First-principles data

HfTi7Si8 (Cm), -0.8% uniaxial strain along [010] | PET-OMat-S (machine-learned potential) | volume: 15.2 Å³ per atom
PdCuSn$_2$ (P3m1) | MACE-MPA-0 (machine-learned potential) | volume: 20.1 Å³ per atom
ordered Sn$_{0.1}$Si$_{0.9}$ (R3m) | DFT-PBE | volume: 21.8 Å³ per atom
HfTa$_2$Nb$_2$N$_5$ (R3m) | PET-OMat-S (machine-learned potential) | volume: 11.1 Å³ per atom
B33 ZrNi (Cmcm), -1.6% (001) biaxial strain | DFT-PBEsol | volume: 15.9 Å³ per atom [measured: unstrained ZrNi (Cmcm): volume 16.65 Å³/atom (diffraction)]
ZrTa$_2$Nb$_3$N$_6$ (Cm), -1.5% strain applied along the [001] axis | DFT-PBEsol | volume: 10.6 Å³ per atom
YLuSi2O7 (C2) | DFT-PBEsol | volume: 12.7 Å³ per atom
Mo2SSe2Te (P3m1), -0.75% uniaxial strain along [0001] | MACE-MPA-0+D3(BJ) (machine-learned potential) | volume: 20.4 Å³ per atom
Zn3S2Se (P3m1) | PET-OMat-S (machine-learned potential) | volume: 21.3 Å³ per atom
In$_6$Al$_2$N$_7$P (Cm) | DFT-PBE | volume: 15.7 Å³ per atom
rock-salt SrTe (Fm-3m) | DFT-PBE | volume: 38.0 Å³ per atom
PbSnO3 (R3m) | DFT-PBE | volume: 14.4 Å³ per atom [measured: PbSnO3 (Fd-3m): volume 15.39 Å³/atom (diffraction)]
GeSi$_2$C$_2$Sn (Imm2), +1% strain applied along the [010] axis | MACE-MPA-0 (machine-learned potential) | volume: 15.4 Å³ per atom
ZrPt$_2$Se$_6$ (P$\bar{3}$m1), -2.4% (0001) biaxial strain | GFN1-xTB (tight binding) (remark: doubtful: it relaxed to a cell whose proportions differ from the given one's by over 8%) | volume: 19.8 Å³ per atom
Ni$_2$In$_3$ (P$\bar{3}$m1), +0.5% (11$\bar{2}$0) biaxial strain | MACE-MPA-0 (machine-learned potential) | volume: 18.4 Å³ per atom [measured: unstrained Ni2In3 (P-3m1): volume 17.65 Å³/atom (diffraction)]
TaCo$_2$Al (P4/mmm) | DFT-PBEsol | volume: 12.5 Å³ per atom
CoCu2Al2 (Imm2) | DFT-PBE | volume: 12.7 Å³ per atom
ZrNb$_3$O$_8$ (Cmmm) | DFT-PBE | volume: 12.3 Å³ per atom
InGaO$_3$ (Cm), -1.5% strain applied along the [010] axis | PBE+D3 | volume: 12.4 Å³ per atom [measured: unstrained InGaO3 (P63/mmc): volume 11.42 Å³/atom (diffraction)]
Ho9V4Ge (P63/mmc) | DFT-PBE | volume: 25.1 Å³ per atom
ZrTiO4 (Cmmm), +1.6% biaxial strain in the (100) plane | DFT-PBEsol | volume: 11.8 Å³ per atom
rock-salt lanthanum monosulfide (Fm$\bar{3}$m) | DFT-r2SCAN | volume: 25.5 Å³ per atom [measured: volume 25.08 Å³/atom (diffraction)]
smithsonite (zinc carbonate) (R$\bar{3}$c), +3% (10$\bar{1}$0) biaxial strain | DFT-PBEsol | volume: 9.7 Å³ per atom [measured: unstrained ZnCO3 (R-3c): volume 9.39 Å³/atom (diffraction)]
Mn2HgPb (P4/mmm) | PET-OMat-S (machine-learned potential) (remark: not the ground state) | volume: 20.4 Å³ per atom
WSeTe (P$\bar{3}$m1), +1% (0001) biaxial strain | SevenNet-0+D3(BJ) (machine-learned potential) | volume: 22.7 Å³ per atom
Ge$_2$Si (P3m1), -1% strain applied along the [11$\bar{2}$0] axis | DFT-PBEsol | volume: 21.8 Å³ per atom
cobalt(II,III) oxide (Fd$\bar{3}$m) | DFT-PBE (remark: not the ground state) | volume: 9.5 Å³ per atom [measured: volume 9.43 Å³/atom (296 K, diffraction)]
In3GaNSb3 (Pmm2) | PET-OMAD-S (machine-learned potential) | volume: 27.2 Å³ per atom
Sr2TiSnO6 (P4/mmm) | DFT-r2SCAN | volume: 12.7 Å³ per atom
enargite (Cu$_3$AsS$_4$) | DFT-PBE | volume: 18.8 Å³ per atom [measured: volume 18.46 Å³/atom (diffraction)]
Ta$_2$NbC$_3$ (P$\bar{6}$2m) | DFT-PBEsol | volume: 11.9 Å³ per atom
PbGeSSe (Pmn2$_1$) | DFT-PBEsol | volume: 23.9 Å³ per atom